Task: estimate the r²SCAN result for Cu4CdHgSi2O8 (Pm).
Answer: volume 12.0 Å^3/atom

Q: What does r2SCAN+SOC give for Ba3OsRu2Rh3P6 (F222)?
A: The volume is 20.0 Å^3/atom.

Q: What does HISS+SOC give for hexagonal Pd2Ge?
A: The volume is 14.8 Å^3/atom.

Q: What does GGA-PBEsol give for rubidium magnesium cadmium phosphide (RbMg3CdP3) (Pmm2)?
A: The volume is 23.9 Å^3/atom.

Task: estimate the MACE-MPA-0 (machine-learned potential) result for BaLaPSe (R3m).
Answer: volume 32.3 Å^3/atom

Task: estimate the r²SCAN result for cubic PdS2.
Answer: volume 17.3 Å^3/atom
When PdS2 (Pbca) is measured, the volume is 18.99 Å³/atom (diffraction).

Task: estimate the SevenNet-0 (machine-learned potential) result for gallium aluminum nitride (GaAl2N3) (Cc).
Answer: volume 11.0 Å^3/atom

Task: estimate the GGA-PBEsol result for intermetallic SrRu2Ga5 (C2/m).
Answer: volume 18.2 Å^3/atom

Q: What does r²SCAN give for intermetallic Nb5Ga3 (I4/mcm)?
A: The volume is 16.8 Å^3/atom.
In the lab, it shows a volume of 16.78 Å³/atom (diffraction).

Q: What does PET-OMat-S (machine-learned potential) give for AuO (I41/a)?
A: The volume is 14.8 Å^3/atom.

Task: estimate the PET-MAD-S 1.6 (machine-learned potential) result for intermetallic Ba5Zn4Ga (P4/mmm).
Answer: volume 33.7 Å^3/atom

Q: What does r²SCAN give for intermetallic GdNiAl (P-62m)?
A: The volume is 18.3 Å^3/atom.

Q: What does r²SCAN give for Co3PtNi2Cu2Al8 (I4mm)?
A: The volume is 12.3 Å^3/atom.

Task: estimate the SevenNet-0 (machine-learned potential) result for Sc6Ga2O (Fm-3m).
Answer: volume 18.4 Å^3/atom

Q: What does SevenNet-0 (machine-learned potential) give for Cu2SnTeS2 (Cc)?
A: The volume is 23.2 Å^3/atom.

Task: estimate the MACE-MPA-0 (machine-learned potential) result for niobium chromium germanide (NbCr6Ge6) (P6/mmm).
Answer: volume 14.0 Å^3/atom

Task: estimate the HSE12s result for Cu4In5Sn3 (I-42m).
Answer: volume 21.7 Å^3/atom

Q: What does rVV10 give for MoVTe4 (Cm)?
A: The volume is 25.8 Å^3/atom.

Q: What does GGA-PBEsol give for Ba3Ga2Si4 (C2/m)?
A: The volume is 25.2 Å^3/atom.

Task: estimate the HSE result for cesium potassium silver antimonide (Cs3KAg2Sb2) (Pm).
Answer: volume 41.3 Å^3/atom

Q: What does SOGGA give for intermetallic Mg15Rh3Cu2Hg (C2/m)?
A: The volume is 19.1 Å^3/atom.

Task: estimate the r2SCAN+D3(BJ) result for SiP (R3m).
Answer: volume 20.3 Å^3/atom
Experimentally, SiP (Cmc21) has a volume of 20.64 Å³/atom (293 K, diffraction).

Q: What does HSE give for Ba3Lu2O6 (I4/mmm)?
A: The volume is 18.0 Å^3/atom.

Q: What does LDA give for ordered Hf0.5Zr0.5Ag (Cmm2)?
A: The volume is 18.4 Å^3/atom.

Task: estimate the GGA-PBEsol result for ScPdCuNi3 (R3m).
Answer: volume 12.6 Å^3/atom

Task: estimate the GGA-PBEsol result for intermetallic Pu2Ni2Sn (P4/mbm) (remark: not the ground state).
Answer: volume 18.8 Å^3/atom

Task: estimate the GGA-PBEsol result for Ta10Ge7 (P-31m).
Answer: volume 16.3 Å^3/atom

Q: What does r²SCAN give for intermetallic WMo2Ga (P42/mmc)?
A: The volume is 15.1 Å^3/atom.

Q: What does r²SCAN give for Cr5Fe3 (Cmmm)?
A: The volume is 11.4 Å^3/atom.

Task: estimate the GGA-PBEsol result for calcium platinum phosphide (Ca2PtP) (Amm2).
Answer: volume 22.4 Å^3/atom

Task: estimate the GGA-PBEsol result for ordered RuGe0.5Si0.5 (P21).
Answer: volume 13.5 Å^3/atom

Task: estimate the GGA-PBEsol result for L21 ScCu2Al.
Answer: volume 14.4 Å^3/atom